| compound | space group | case | theory | remark | result | experiment |
|---|---|---|---|---|---|---|
| Ga1 Sb1 | - | -1% [001] uniaxial strain | LAK | - | strain energy Es 0.664 meV/atom; uniaxial tensile stress (negative in compression) -0.749 GPa | - |
| Al4 Sr1 | I4/mmm | - | r²SCAN | - | cell volume per atom 22.1 Å^3/atom | - |
| CsCaH3 | Pm-3m | - | PBE+D3(BJ) | - | calculated minimum direct band gap 3.170 eV | - |
| Ni3In2S2 | R-3m | - | GGA-PBE | - | E_form -0.42 eV per atom | - |
| Ag2 Ga3 | P-3m1 | - | GGA-PBEsol | - | theoretical density 7.713 g/cc; nearest-neighbor distance averaged over all atoms 2.638 Å; unit-cell parameter a 4.378 Å; c 5.512 Å; Ag-site bond length averaged over the 11 nearest neighbours 2.828 Å | - |
| rocksalt CsBr | Fm-3m | - | GGA-PBE | without LO-TO splitting | top zone-centre optical mode 64 cm⁻¹ | CsBr (Pm-3m): highest zone-centre phonon = 76.39 cm⁻¹ (measured phonon dispersion) |
| β-MoB | Cmcm | - | r²SCAN | - | electron-phonon coupling strength λ 0.582; electron mean free path λ (300 K) 6.450 nm | - |
| OsP2 | Immm | - | r²SCAN | - | calculated bandgap 0.00 eV | OsP2 (Pnnm): optical gap = 1.2 eV (at 300 K, by optical reflectance, on a polycrystal) |